Simulation summary

Cu2CdGeS4 (Pmn21), at 12 GPa | Hartree-Fock | computed smallest direct gap 9.351 eV [experiment: Cu2CdGeS4 (orthorhombic wurtzite-like, Pmn21) at ambient pressure: band gap 2.05 eV (quoted from earlier experiment)]